Simulation summary

PBE gives Rh2Cu (I4/mcm) (+0.5% biaxial strain in the (100) plane) a calculated band gap of 0.00 eV. rSCAN gives fcc La (Fm-3m) (remark: doubtful) a density of states within about 0.2 eV of the Fermi level of 1.861 states/eV per atom. PBEsol predicts that diiron phosphide (Fm$\bar{3}$m) (with the lattice vectors of Ir$_{2}$P) has a net moment of 0.90 μB per atom. In the lab, unstrained Fe2P (hexagonal Fe2P type, P-62m) shows a saturation moment per atom of 0.9567 μB (magnetisation). PBEsol gives B1 Cu2 Ga1 Si2 (P$\bar{6}$m2) a volume of 13.6 Å³ per atom. PBE predicts that Ge1 Pd2 (P6$_{3}$/mmc) has a volume of 15.3 Å³ per atom. PBEsol gives Ba2InSbSe5 (Cmc21) a calculated smallest direct gap of 1.179 eV. PET-OMat-S+D3(BJ) (machine-learned potential) gives ordered MoS$_{0.5}$Se$_{1.5}$ (P$\bar{3}$m1) (P$\bar{3}$m1 site ordering, fraction of unlike pairs = 20%) an energy of formation of -0.76 eV per atom. PBE predicts that Ag2 Ni1 (Immm) has a volume of 15.6 Å³ per atom. AM05 predicts that Hf1 N4 Ta1 Ti2 (P2/m) has a density of states within about 0.2 eV of the Fermi level of 0.403 states/eV per atom. SevenNet-l3i5 (machine-learned potential) predicts that Ba3 O9 Ru2 Ta1 (P4/mmm) (remark: not the ground state) has an energy of formation of -2.17 eV per atom. PBEsol gives Pt1 Te1 (P4$_{2}$/mmc) an energy of formation of -0.18 eV per atom. PBE predicts that Mg1 Mn2 Se3 (Cmcm) ((001) biaxial strain, ε = -1.5%) has a volume of 19.5 Å³ per atom.